- monoclinic Hf3N2 (C2/m, #12): r2SCAN+D3(BJ) D(E) averaged from about 0.4 eV below to about 0.4 eV above E_F 0.292 states/eV per atom, highest zone-center phonon frequency of the computed cell 539.2 1/cm
- hexagonal PdPt (P63/mmc, #194), in the unit cell of PtAu: r2SCAN electrical resistivity at 300 K 24.2 micro-ohm cm
- Ca2SiTe4 (I-42m): GAM (remark: doubtful: the cell is unstable against strain in DFT) polycrystalline shear modulus in the Voigt-Reuss-Hill approximation 3.04 GPa, E_Hill 8.55 GPa, C11 24.80 GPa, C12 13.35 GPa, C13 12.99 GPa, C33 14.94 GPa
- orthorhombic AlIn3P3Sb (Pmm2, #25): LDA heat of formation -0.23 eV/atom
- trigonal Br6CsGeSb (P312, #149): MS2 (remark: doubtful: it includes the strain energy of another functional's geometry) heat of formation -0.97 eV/atom
- CsZnTlF4 (I4mm), +3% uniaxial strain along [001]: MGGAC calculated minimum direct energy gap 4.709 eV
- CoCu5 (P4/mmm), +2.25% uniaxial strain along [001], other dimensions held: PBEsol D(E) averaged from about 0.2 eV below to about 0.2 eV above E_F 0.591 states/eV per atom, spin polarisation near the Fermi level -48.63 %, maximum spin magnetic moment on a single atom 1.649 Bohr magnetons, strain energy per atom 3.910 meV per atom, longitudinal stress in uniaxial tension (+) or compression (−) 4.751 GPa
- GaAl2N3 (P4/nmm): TASK calculated minimum direct energy gap 3.926 eV; vs experiment: GaAl2N3 (alloy, P63mc): band gap 4.87 eV (film, optical transmittance and reflectance)
- trigonal AlAsIn2P2 (P-3m1, #164): HSE06 mean atomic volume 19.7 A^3/atom
- orthorhombic Mo2P4TaTi (Pmm2, #25): PBEsol lowest optical phonon frequency at Γ (imaginary shown as negative) 125.3 1/cm, electron-phonon interaction constant lambda 0.190, electronic mean free path at T = 300 K 10.79 nm
- orthorhombic BaCu2HfS4 (I222, #23), ε_[100] = -1.2%, uniaxial: PET-OMat-S (machine-learned potential) mean atomic volume 24.4 A^3/atom
- orthorhombic AlNbTa (Imma, #74), in the unit cell of NbWAl: r2SCAN D(E) averaged from about 0.2 eV below to about 0.2 eV above E_F 0.655 states/eV per atom